Computed values

When InAl4N5 in Imm2 is calculated with PBEsol, the minimum optical phonon frequency ω_min at the Γ point (imaginary modes negative) is 122.5 1/cm, the direction-averaged optical dielectric constant is 5.199 and the mean long-wavelength refractive index is 2.280. When Al0.8In0.2N (alloy, P63mc) is measured, the electronic permittivity is 4.57 (film, in the basal plane, 300 K, spectroscopic ellipsometry).
We ran rVV10 on ZrVS3Se in Pm (+1.5% uniaxial strain along [010], other dimensions held) and found that its magnetization M is 0.17 μ_B/atom.
When Ir3CuZn4 in Cmcm is calculated with SevenNet-0 (machine-learned potential), the G_VRH is 35.01 GPa, the aggregate Young's modulus Y (VRH) is 98.79 GPa, the max. Γ phonon freq. (computed cell) is 239.8 1/cm, the E − E(I4/mmm ordering) is -9.443 meV/atom, the Poisson's ratio (Voigt–Reuss–Hill average) is 0.411 and the polycrystalline longitudinal elastic wave velocity vl is 4.148 km s⁻¹.
We ran evGW@r²SCAN on TiSn3S7Se in R3m (+1% uniaxial strain along [0001]) and found that its calculated lowest direct bandgap is 1.761 eV.